[DFT (r2SCAN)] CsEuTe2 (space group P63/mmc), -2.4% uniaxial strain along [0001]: average volume per atom = 42 Å3/atom
[PET-OMat-S+D3(BJ) (machine-learned potential)] orpiment (arsenic trisulfide): average volume per atom = 22 Å3/atom [experiment: volume 23.14 Å³/atom (diffraction)]